Zn$_{4}$AgAu$_{2}$ [No. 166], (10$\bar{1}$1) face, thickness t = 3.7 Å by hybrid DFT (HSE06) => calculated energy band gap 0.00 eV
Sn$_{2}$NiMg [No. 65], (1 0 0) face, thickness t = 6.9 Å by DFT (r2SCAN) => calculated energy band gap 0.00 eV
Cd$_{2}$Pb$_{4}$O$_{4}$Br$_{3}$Cl [No. 1] by r²SCAN+rVV10 => calculated energy band gap 2.58 eV
LaY2In6 [P6/mmm], (10-10) surface, 14.7 Å film by DFT (r2SCAN) => calculated energy band gap 0.00 eV
NbTa$_{2}$TiC$_{4}$ [No. 99], (1 1 0) face, thickness t = 8.8 Å by HSEsol => calculated energy band gap 0.00 eV
Pb3GeO8 [P2] by PBEsol0 => calculated energy band gap 1.27 eV
NiCuMg$_{2}$Ge$_{2}$, (010) surface slab, film thickness ca. 12 Å, Miller indices {001} in the underlying tetragonal lattice, Zn substitution at the outermost Mg positions by DFT-LDA => calculated energy band gap 0.00 eV
ZrNiP$_{2}$ [No. 129], (1 0 0) face, thickness t = 5.4 Å by DFT (r2SCAN) => calculated energy band gap 0.00 eV
GeP [R3m], sheet, 3 layers by HSE12 => calculated energy band gap 1.18 eV; vs experiment: bulk GeP (C2/m): band gap = 0.9 eV
La2YIn3Te6 [C2/m], (010) surface, 6.7 Å film by DFT (PBEsol) (remark: doubtful: the gap is so narrow that the bands may be crossed or inverted) => calculated energy band gap 0.03 eV
La3Y2Au3 [Immm] by hybrid DFT (HSE06) => calculated energy band gap 0.00 eV
Ni$_{2}$PtTi$_{2}$ [No. 127], (1 0 0) face, thickness t = 6.7 Å by DFT (r2SCAN) => calculated energy band gap 0.00 eV
SrScAgTe3 [P21/m], (100) surface, 16.2 Å film by AM05 => calculated energy band gap 0.51 eV
SnI$_{2}$ [No. 12], nanosheet, 1 ML by DFT (r2SCAN) => calculated energy band gap 2.38 eV; vs experiment: bulk SnI2 (C2/m): band gap = 2.4 eV
InCaNaF$_{6}$ [No. 143] by hybrid DFT (HSE06) => calculated energy band gap 6.72 eV
GaCr$_{4}$ [No. 87], (1 0 1) face, thickness t = 7.9 Å by hybrid DFT (HSE06) => calculated energy band gap 0.00 eV